Simulation summary

DFT-PBEsol gives a nanosheet of Hf3S4Se2 an ionization potential of 5.81 eV.

HSE06@PBE gives TlCsClI(110) (space group P4mm) (6.8 Å thin film) a theoretical band gap of 4.00 eV.

DFT-HSE06 gives In substituting for Cd (site 2 of 2) in CdZn2Se3 (space group P3m1) (1 in 6) (remark: doubtful) a net spin moment of the cell of 0.500 μB and a largest spin moment on one atom of 0.105 μB.

DFT-PBE gives S substituting for F in elpasolite Cs2NaYF6 (space group Fm-3m) (8.33% S) a net spin moment of the cell of 0.999 μB and a largest spin moment on one atom of 0.512 μB.

DFT-PBE gives ZnAgCeAs2 (space group P3m1) a largest spin moment on one atom of 0.895 μB.

MACE-MPA-0 (machine-learned potential) predicts that Ga5N2SbAs2 (space group P1) has a volume of 19.1 Å³ per atom.

SevenNet-l3i5 (machine-learned potential) predicts that Sc5InN6 (space group C2/m) has a shear modulus (Hill average) of 118.0 GPa and a Young's modulus (Hill average) of 293.2 GPa.

DFT-r2SCAN gives the (001) surface of anhydrite (CaSO4) (space group Cmcm) (10.5 Å film) an ionization potential of 7.45 eV.

DFT-r2SCAN gives tungsten monocarbide (WC) (space group P63mc) a volume of 12.5 Å³ per atom. Experimentally, WC (P-6m2) has a volume of 10.38 Å³/atom (diffraction).

WC predicts that cesium aluminum bromide (CsAlBr4) (space group Pnma) has a volume of 36.8 Å³ per atom. Experimentally, it has a volume of 38.05 Å³/atom (293 K, diffraction).

DFT-PBEsol gives WC-type niobium(III) nitride(11-20) (space group P-6m2) (14.6 Å thin film) (remark: doubtful: it includes the strain energy of another functional's geometry) a surface energy of 3.36 J/m².

DFT-r2SCAN predicts that the neutral Pt vacancy in PdPtSi (space group I-4m2) (supercell size: 24 atoms) has a mean outward shift of the defect site's first shell of neighbours of 0.022 Å and a largest shift of a host atom of 0.073 Å.

DFT-HSE06 predicts that Cr3NbTa2N6 (space group P31m) has a theoretical band gap of 0.00 eV.

optB88-vdW gives Zn2SrAs2(11-20) (space group P-3m1) (6.4 Å thin film) an electron affinity of 3.29 eV.

DFT-PBE predicts that barium tritelluride (BaTe3) (space group P-421m) has an energy of formation of -0.89 eV per atom.

optB86b-vdW gives a Se atom occupying a Sb lattice site in Al4SbAs3 (space group P-43m) (sublattice concentration 1/4) (remark: doubtful: it includes the strain energy of another functional's geometry) a substitution energy of -0.46 eV.